Simulation summary

formula, space group, system, lab value, theory, remark, result
PbRb4O4, #2, -, -, DFT-r2SCAN, -, crystallographic density Dx 4.83 g/cm^3; energy above the convex hull of competing phases -78 meV per atom; cohesive energy (E_coh) 3.27 eV atom⁻¹
"Ru(0001) slab with 3 extra N, 3 extra H and 1 missing Ru (model 618635)", -, -, -, our DFT code (PBEsol), -, energy relative to the initial configuration -0.26 eV
Al2LuLaO6, #146, -, -, DFT-r2SCAN, -, static dielectric constant 22.0
"ZrO2:Si,Mg with a 3-fold VO beside both dopants (Δμ(O) = −3 eV)", -, -, -, "VASP (PBEsol, Makov-Payne)", -, structural relaxation energy associated with the first electron 1.37 eV; optical detrapping energy of the first captured electron 1.63 eV; effective correlation energy U_eff -0.355 eV; binding energy 2.19 eV
Li2CuO2, Immm, -, "ordered moment 0.92 μB (for Cu, very low temperature)", DFT-r2SCAN, -, maximum local magnetic moment 0.63 Bohr magnetons
ScO(111) surface, #225, -, -, DFT-PBE, -, surface energy γ 1.02 J m⁻²
MgAs4, #92, H_i center, -, "r2SCAN, against HSE06's band edges", -, depth ΔE of the deepest defect level from the closer of Ec and Ev 0.40 eV; donor ionisation energy (EC − ED) 0.40 eV; interstitial hydrogen acceptor energy EA − EV 1.08 eV
Ga-doped Si (3.5×10¹³ cm⁻³) under +0.42% strain, -, -, -, VASP (r2SCAN), the next with an even envelope, energy difference between the ground state and the next level 31.0 meV
BaO2, #62, -, -, DFT-r2SCAN, -, net magnetization 0.00 μB per atom
3C-SiC, -, Sc_Si center, -, DFT-r2SCAN, -, defect emission linewidth (FWHM) at room temperature 0.43 eV; Huang–Rhys parameter S of the defect center 4.9
Au2Th, #191, -, volume 22.06 Å³/atom (diffraction), DFT-r2SCAN, -, volume 22.7 A^3/atom
IrAl3O6, #146, -, -, DFT-r2SCAN, -, formation energy per atom -2.56 eV atom⁻¹
Al4Sr(110) surface, #139, -, "Al4Sr (body-centred tetragonal, I4/mmm): work function 3.05 eV (film, (001) face, UPS secondary electron cutoff)", r2SCAN+rVV10, -, vacuum work function 3.76 eV
HfIr2Pt, P4/mmm, -, -, DFT-r2SCAN, -, net magnetization 0.00 μB per atom
ScTlSe2, #166, -, -, r2SCAN+rVV10, -, crystallographic density Dx 6.59 g/cm^3; energy above the convex hull of competing phases -63 meV per atom; cohesive energy (E_coh) 4.45 eV atom⁻¹
Zn2Sr3O4Cl2, #139, -, -, DFT-r2SCAN, -, crystallographic density Dx 4.83 g/cm^3; cohesive energy (E_coh) 4.45 eV atom⁻¹
ordered ZnTe0.2Se0.8, #82, -, -, DFT-HSE06, -, computed energy band gap 2.38 eV
ThSiN, #166, -, -, r2SCAN+D4, -, formation energy per atom -1.35 eV atom⁻¹
Hg4Hf4N3, #187, -, -, DFT-r2SCAN, -, crystallographic density Dx 13.74 g/cm^3; energy above the convex hull of competing phases 85 meV per atom; cohesive energy (E_coh) 4.79 eV atom⁻¹; Fermi-level density of states 0.33 per eV per atom
Au2PdSm, #31, -, -, DFT-r2SCAN, 4f moments left out, net magnetization 0.00 μB per atom
LiScSb, F-43m, -, -, DFT-r2SCAN, -, volume 20.5 A^3/atom
"TaC on 2.5 nm HfO2 and 0.5 nm SiO2, cap plane with 1 Al, oxygen plane with 3 N", -, -, -, DFT-PBE, -, interface separation work (W_sep) 7.23 J m⁻²
Pt2K4B, #139, -, -, DFT-r2SCAN, -, crystallographic density Dx 3.17 g/cm^3; cohesive energy (E_coh) 3.19 eV atom⁻¹; Fermi-level density of states 0.40 per eV per atom
V2NiS4, #12, -, -, DFT-r2SCAN, -, formation energy per atom -1.02 eV atom⁻¹